r2SCAN+rVV10 run on Cs4K2Ni2O7 [C2/m] finished: largest atomic moment = 1.87 μB, magnetisation = 0.00 T, lead of parallel spins over the best other order = -140 meV per magnetic atom
r2SCAN+U run on Li3Ni3ReO8 [R-3m] finished: largest atomic moment = 1.63 μB, magnetisation = 0.00 T, lead of parallel spins over the best other order = -17 meV per magnetic atom
r2SCAN+U run on MnO (manganous oxide) [R-3m] finished: largest atomic moment = 4.24 μB, magnetisation = 0.00 T, lead of parallel spins over the best other order = -93 meV per magnetic atom [lab value: MnO (phase not stated): ordered moment 4.58 μB (for Mn, type-II antiferromagnetic phase)]
r²SCAN run on FeRuO3F2 [P-1] finished: largest atomic moment = 3.65 μB, magnetisation = 0.30 T, lead of parallel spins over the best other order = 1 meV per magnetic atom
r²SCAN run on CaLa2MnO [P4/mmm] finished: largest atomic moment = 4.53 μB, magnetisation = 0.00 T, size of the spin polarisation at Fermi level = 0.0 %, lead of parallel spins over the best other order = -4 meV per magnetic atom
GGA-PBE run on GdHO [Pnma] finished: largest atomic moment = 6.78 μB, magnetisation = 0.00 T, lead of parallel spins over the best other order = -11 meV per magnetic atom
r²SCAN run on YTiGe [P4/nmm] finished: largest atomic moment = 0.75 μB, magnetisation = 0.09 T, size of the spin polarisation at Fermi level = 35 %, lead of parallel spins over the best other order = 34 meV per magnetic atom
r2SCAN+U run on Ni2Fe5RuO12 [R32] finished: largest atomic moment = 3.90 μB, magnetisation = 0.00 T, lead of parallel spins over the best other order = -161.6 meV per magnetic atom
r2SCAN+rVV10 run on K2NbBr4F2 [C2/m] finished: largest atomic moment = 0.41 μB, magnetisation = 0.00 T, lead of parallel spins over the best other order = -6 meV per magnetic atom
r2SCAN+U+rVV10 run on rhombohedral BiFeO3 [R3c] finished: largest atomic moment = 3.89 μB, magnetisation = 0.00 T, lead of parallel spins over the best other order = -218 meV per magnetic atom [lab value: ordered moment 3.9 μB (for Fe, give or take 0.2, including the spin that spreads onto neighbouring oxygen, at 5 K, by inelastic neutron scattering, on a single crystal); BiFeO3 (R3c): saturation magnetisation 0.03213 T (298 K, weak ferromagnetism of thin film, fields up to 10 kOe, VSM)]
r2SCAN+U run on CsO2 (caesium superoxide) [Fmmm] finished: largest atomic moment = 0.31 μB, magnetisation = 0.00 T, lead of parallel spins over the best other order = -28.2 meV per magnetic atom
r2SCAN+rVV10 run on haydeeite (Cu3Mg(OH)6Cl2) (remark: the magnetic order is undecided) finished: largest atomic moment = 0.70 μB, magnetisation = 0.18 T, lead of parallel spins over the best other order = 0.0 meV per magnetic atom
r2SCAN+rVV10 run on KFeTeO6 [Imma] finished: largest atomic moment = 2.23 μB, magnetisation = 0.00 T, lead of parallel spins over the best other order = -3 meV per magnetic atom
r2SCAN+U run on MnOF [C2/m] finished: largest atomic moment = 3.35 μB, magnetisation = 0.00 T, lead of parallel spins over the best other order = -36 meV per magnetic atom
GGA-PBE run on AgHgF8 [Imm2] finished: largest atomic moment = 0.22 μB, magnetisation = 0.06 T, size of the spin polarisation at Fermi level = 99 %, lead of parallel spins over the best other order = 3 meV per magnetic atom
GGA-PBE run on FeSnTe2 [P-1] finished: largest atomic moment = 2.59 μB, magnetisation = 0.00 T, lead of parallel spins over the best other order = -147 meV per magnetic atom
r2SCAN+U run on NaCrF3 [Pnma] finished: largest atomic moment = 3.09 μB, magnetisation = 0.00 T, lead of parallel spins over the best other order = -2 meV per magnetic atom
GGA-PBE run on antiperovskite Mn4N [Pm-3m] finished: largest atomic moment = 3.13 μB, magnetisation = 0.37 T, size of the spin polarisation at Fermi level = 53 %, lead of parallel spins over the best other order = -19 meV per magnetic atom [lab value: ordered moment 4 μB (for Mn, corner site), saturation magnetisation 0.23 T (cubic, 298 K)]
r2SCAN+U run on LiSrLa3MnO8 [Amm2] finished: largest atomic moment = 2.52 μB, magnetisation = 0.00 T, lead of parallel spins over the best other order = -3 meV per magnetic atom [lab value: LiSrLa3MnO8 (alloy, I4/mmm): ordered moment 2.3 μB (for Mn, 2 K, neutron powder diffraction)]
r2SCAN+U run on LiNiF3 [R-3] (remark: the magnetic order is undecided) finished: largest atomic moment = 1.75 μB, magnetisation = 0.46 T, lead of parallel spins over the best other order = 0.0 meV per magnetic atom
r²SCAN run on TiCuAl [Cmcm] finished: largest atomic moment = 0.97 μB, magnetisation = 0.35 T, size of the spin polarisation at Fermi level = 14 %, lead of parallel spins over the best other order = 35 meV per magnetic atom
r²SCAN run on CrPt3 [P6_3/mmc] finished: largest atomic moment = 3.19 μB, magnetisation = 0.00 T, size of the spin polarisation at Fermi level = 0.0 %, lead of parallel spins over the best other order = -53 meV per magnetic atom [lab value: CrPt3 (Cu3Au type, Pm-3m): saturation moment per atom 0.545 μB (0 K, ordered state); CrPt3 (Pm-3m): ordered moment 2.88 μB (for Cr, polarized neutron diffraction)]
r2SCAN+U run on FeF2 [C2/m] finished: largest atomic moment = 3.44 μB, magnetisation = 0.41 T, lead of parallel spins over the best other order = -13 meV per magnetic atom [lab value: FeF2 (P42/mnm): ordered moment 4 μB (for Fe, 23 K); FeF2 (amorphous): saturation moment per atom 1.3 μB (film, approximate; saturated at high field, below 21 K, magnetization)]
GGA-PBE run on RbBa2CrTe4Br [I4/mcm] finished: largest atomic moment = 2.13 μB, magnetisation = 0.07 T, size of the spin polarisation at Fermi level = 100 %, lead of parallel spins over the best other order = 1 meV per magnetic atom
r²SCAN run on K3Fe4S6 [C2/m] finished: largest atomic moment = 3.34 μB, magnetisation = 0.00 T, lead of parallel spins over the best other order = -222 meV per magnetic atom
r²SCAN run on Ag2RuO2(AsO4) [C2/m] finished: largest atomic moment = 1.12 μB, magnetisation = 0.00 T
PBE+U run on BiVO3 [Cc] (remark: the magnetic order is undecided) finished: largest atomic moment = 1.52 μB, magnetisation = 0.36 T, lead of parallel spins over the best other order = 0.0 meV per magnetic atom
r²SCAN run on Be5NiN3 [P-6m2] finished: largest atomic moment = 0.24 μB, magnetisation = 0.03 T, size of the spin polarisation at Fermi level = 33 %, lead of parallel spins over the best other order = 8.3 meV per magnetic atom
r²SCAN run on Zn2Ni3GaO8 [C2/m] finished: largest atomic moment = 1.15 μB, magnetisation = 0.25 T, size of the spin polarisation at Fermi level = 100 %, lead of parallel spins over the best other order = 8 meV per magnetic atom
GGA-PBEsol run on CsW4O12 [F-43m] (remark: the magnetic order is undecided) finished: largest atomic moment = 0.08 μB, magnetisation = 0.03 T, size of the spin polarisation at Fermi level = 64 %, lead of parallel spins over the best other order = 2 meV per magnetic atom
r2SCAN+rVV10 run on YMn4Pt2Ge2 [I4/mmm] finished: largest atomic moment = 3.80 μB, magnetisation = 0.00 T, size of the spin polarisation at Fermi level = 0.0 %, lead of parallel spins over the best other order = -97 meV per magnetic atom
r²SCAN run on Gd2Co3As [R-3m] finished: largest atomic moment = 7.25 μB, magnetisation = 0.00 T, size of the spin polarisation at Fermi level = 0.0 %